1. Tl2Ga2SeTe3 in Fmm2, orthorhombic: PBEsol unit-cell edge length a 6.660 Å, b 11.61 Å, lattice constant c 11.76 Å, density 7.380 g cm⁻³, mean NN distance 2.749 Å, smallest first-neighbour distance of selenium 2.457 Å
2. ScAl3N4 in P-43m: PBE V/N 11.6 Å³/atom
3. AlNbO4 in Pnc2, -2.25% biaxial strain in the (100) plane: MACE-MPA-0 (machine-learned potential) (remark: without LO-TO splitting) maximum zone-center phonon frequency (no LO-TO splitting) 868 cm^-1
4. In3Ga3N4As2 in P3m1, trigonal, -1% biaxial strain in the (10-10) plane: PBE lattice constant c 17.98 Å, density 6.024 g cm⁻³, mean NN distance 2.184 Å, smallest first-neighbour distance of arsenic 2.358 Å, maximum first-shell bond length around arsenic 2.499 Å, strain perpendicular to the (10-10) plane 0.785 %
5. CrI2 in P2_1, monoclinic, -3% uniaxial strain along [100]: HSE06 max. atomic spin moment m_s 3.796 Bohr magnetons [experiment: unstrained CrI2 (Cmc21): ordered moment 2.95 μB (for Cr, 8 K, time-of-flight neutron powder diffraction)]
6. Sc2SSeTe, sheet: PBE (remark: doubtful) electron affinity (EA) 4.58 eV
7. IrAgCu4 in Pm, monoclinic: SevenNet-l3i5 (machine-learned potential) (remark: without LO-TO splitting) maximum zone-center phonon frequency (no LO-TO splitting) 236 cm^-1
8. Zr3Ge3N8 in Imm2, orthorhombic, +1% uniaxial strain along [001]: PBE maximum first-shell bond length around zirconium 2.298 Å, avg. transverse strain ε_T -0.268 %
9. B2 RuAl, -1% uniaxial strain along [111]: PBE lowest zone-centre optic mode frequency (negative when imaginary) 306.9 cm^-1
10. BaSrRu2O6 in Imm2, orthorhombic, at 5 GPa: r2SCAN density of states within about 0.2 eV of the Fermi energy 0.239 states/eV per atom, spin polarization ratio near the Fermi energy -91.96 %, max. atomic spin moment m_s 1.406 Bohr magnetons
11. CaSnMoO6 in P312, trigonal: MACE-MPA-0 (machine-learned potential) (remark: without LO-TO splitting) maximum zone-center phonon frequency (no LO-TO splitting) 720 cm^-1
12. MnNbO2S2 in Pm, monoclinic, at 8 GPa: PBEsol V/N 13.1 Å³/atom
13. Ag3Cu3Sn2 in Pm, monoclinic, +1% uniaxial strain along [001]: PBE density of states within about 0.2 eV of the Fermi energy 0.285 states/eV per atom, uniaxial stress (+ tensile, − compressive) 0.631 GPa
14. Cu2InAlO4 in P-3m1, trigonal: B3LYP theoretical minimum direct band gap 3.527 eV
15. Zn3PbSSe2Te in Pm, monoclinic: optB86b-vdW E_form -0.50 eV per atom
16. α-quartz SiO2 in P3_221, trigonal, +1.6% biaxial strain in the (0001) plane: r2SCAN energy relative to the unstrained structure 1.292 meV/atom, average in-plane normal stress (+ tensile, − compressive) 1.390 GPa
17. WMoS4 in P-6m2, hexagonal: r2SCAN theoretical minimum direct band gap 1.597 eV [experiment: Mo0.5W0.5S2 (alloy, P63/mmc): smallest direct gap 1.86 eV (300 K, A exciton transition energy, exciton binding not added)]
18. HfZrO4 in P-4m2, tetragonal, +3% biaxial strain in the (001) plane, other dimensions held: PBE theoretical E_gap 3.75 eV
19. HfNbSi2O8 in P2, monoclinic: PBE V/N 11.1 Å³/atom
20. LaThW2B8 in Amm2, orthorhombic: r2SCAN V/N 11.5 Å³/atom
21. ScInN2 in R-3m: PBE0 theoretical minimum direct band gap 4.439 eV
22. half-Heusler VNiSb: PBEsol B_0 139 GPa
23. tetragonal GeO2: HSE06@PBE theoretical minimum direct band gap 2.964 eV [experiment: band gap 4.68 eV (rutile)]
24. Pb2HfSnTe6 in P-3m1, at 3 GPa: PBE V/N 30.2 Å³/atom